Task: estimate the DFT-PBEsol result for barium copper phosphide (BaCu₂P₂) (I4/mmm) (wavelength: 800, thickness: 10).
Answer: color coordinate a* 2, b* value -3, chroma C* 3, solar absorptance αs (flat surface) 48 %, luminous transmittance in daylight (10 nm film) 59 % and hyperbolic bandwidth 0.00 eV

Q: What does DFT-r2SCAN give for bismuth gallium oxide (BiGaO₃) (Cm)?
A: The ΔHf is -1.67 eV per atom.

Q: What does a learned potential, harmonic, on a structure that the potential relaxed and DFT didn't give for Ca3B2N4 (R-3m)?
A: The frequency of the softest zone-centre optic mode with a machine-learning interatomic potential (negative when imaginary) is 86 1/cm, the highest Γ-point phonon frequency without LO-TO splitting (machine-learning potential) is 1760 1/cm, the lowest phonon frequency at cell-doubling wavevectors from a machine-learning potential (negative if imaginary) is 66 1/cm, the imaginary soft-mode frequency from an ML potential (most negative value, 0 if none) is 0 1/cm, the maximum phonon frequency (machine-learning potential) is 1829 1/cm and the average phonon frequency from a machine-learning interatomic potential is 467 1/cm.

Q: What does DFT-r2SCAN give for strontium platinum rhodium oxide (SrPtRh₂O₆) (Cmcm)?
A: The total magnetic moment per atom is 0.00 μB per atom.

Task: estimate the DFT-r2SCAN result for SrPtGa₃ intermetallic (Cmcm).
Answer: cell volume per atom 20.1 Å³ per atom

Task: estimate the DFT-HSE06 result for RuAsP (Pmn21).
Answer: theoretical direct band gap 1.68 eV

Q: What does DFT-r2SCAN give for Na₃Li₄Cu₁₈ intermetallic (P4/mmm)?
A: The calculated density is 5.42 g/cm3, the decomposition energy (negative if stable) is 43 meV atom⁻¹ and the DOS at the Fermi level is 0.32 per eV per atom.

Task: estimate the DFT-PBE result for HfTiGa2 (P4/mmm).
Answer: ΔHf -0.41 eV per atom

Task: estimate the r2SCAN+rVV10 result for lanthanum bismuth sulfide (LaBi₃S₆) (Pmc2₁).
Answer: εs 59.4

Q: What does DFT-HSE06 give for C₂O₃Sc (C2/m)?
A: The theoretical Eg is 3.14 eV.

Q: What does anisotropic Eliashberg theory in PBEsol give for lanthanum beryllium silicide (LaBeSi) (P6₃/mmc)?
A: The Tc obtained by solving the anisotropic Eliashberg equations is 4.5 K.

Task: estimate the DFT-r2SCAN result for silver scandium telluride (AgScTe₄) (P2₁/c).
Answer: total magnetic moment per atom 0.00 μB per atom

Q: What does DFT-r2SCAN give for Al₂Cu₂P₇Si₃ (P1)?
A: The cell volume per atom is 18.5 Å³ per atom.

Q: What does r2SCAN+rVV10 give for potassium tin arsenide (KSn₃As₃) (Pnma)?
A: The ΔHf is -0.32 eV per atom.

Q: What does DFT-r2SCAN give for mercury tantalum sulfide (HgTaS₂) (P6̄m2)?
A: The cell volume per atom is 21.9 Å³ per atom.

Task: estimate the r2SCAN+rVV10 result for LiWO₃(OH)·H₂O (P2₁).
Answer: ΔHf -1.76 eV per atom

Q: What does DFT-r2SCAN give for As₄CuInSi₂ (I4̄2m)?
A: The cell volume per atom is 22.3 Å³ per atom.

Task: estimate the DFT-PBE result for NiSbTe (P3m1).
Answer: ΔHf -0.19 eV per atom

Task: estimate the DFT-r2SCAN result for vanadium molybdenum hydride (VMoH₄) (P4/mmm) (no spin).
Answer: ΔHf -0.08 eV per atom

Task: estimate the r2SCAN+rVV10 result for sodium silver telluride (NaAgTe₆) (Pm3̄m).
Answer: calculated density 6.40 g/cm3, decomposition energy (negative if stable) 41 meV atom⁻¹, crystal binding energy relative to isolated atoms 2.63 eV per atom and DOS at the Fermi level 0.36 per eV per atom

Q: What does r2SCAN+rVV10 give for Cl₂HRb (Pnnm)?
A: The theoretical direct band gap is 6.03 eV.

Task: estimate the DFT-r2SCAN result for aluminum titanium oxide (AlTi₂O₅) (Cmcm).
Answer: total magnetic moment per atom 0.12 μB per atom

Task: estimate the DFT-r2SCAN result for CoTaO4 (I41md).
Answer: ΔHf -2.29 eV per atom

Task: estimate the a symmetry test for piezoelectricity result for strontium actinium aluminum oxide (SrAcAlO₄) (Cmcm).
Answer: absolute c-axis piezoelectric strain coefficient d33 0.0 pC/N, maximum thickness-mode coupling k_t² for longitudinal bulk acoustic waves 0.0 %, d33,max 0.0 pC/N, e33,max 0.00 C/m², highest e31,f of a substrate-clamped film 0.00 C/m² and piezoelectric voltage coefficient g33 along the direction of its maximum 0 mV m/N

Q: What does r2SCAN+rVV10 give for β-Ga₂Se₃?
A: The cell volume per atom is 24.6 Å³ per atom.
Experiment gives Ga2Se3 (Cc) a volume of 24.56 Å³/atom (diffraction).

Q: What does DFT-r2SCAN give for HfHg intermetallic (P4/mmm)?
A: The total magnetic moment per atom is 0.32 μB per atom.

Task: estimate the r2SCAN+rVV10 result for PtBi₂ intermetallic (Fm3̄m).
Answer: total magnetic moment per atom 0.00 μB per atom

Q: What does r2SCAN+rVV10 give for ordered In₂Te₀.₅Se₂.₅ (Pm)?
A: The electron band mass is 0.13 m_0.

Task: estimate the DFT-r2SCAN result for NNbO₃Sr₂ (Cmc2₁).
Answer: calculated density 5.27 g/cm3, decomposition energy (negative if stable) -23 meV atom⁻¹ and crystal binding energy relative to isolated atoms 6.03 eV per atom

Task: estimate the DD-r2SCANH with spin-orbit coupling result for NaLiGa2Te4 (C2).
Answer: theoretical Eg 2.72 eV

Task: estimate the DFT-HSE06 result for copper palladium tungsten telluride (Cu₂PdWTe₄) (P4̄2m).
Answer: theoretical Eg 0.95 eV

Task: estimate the r2SCAN+rVV10 result for SnGe3Te4 (R3m).
Answer: calculated density 6.10 g/cm3, decomposition energy (negative if stable) 38 meV atom⁻¹ and crystal binding energy relative to isolated atoms 3.29 eV per atom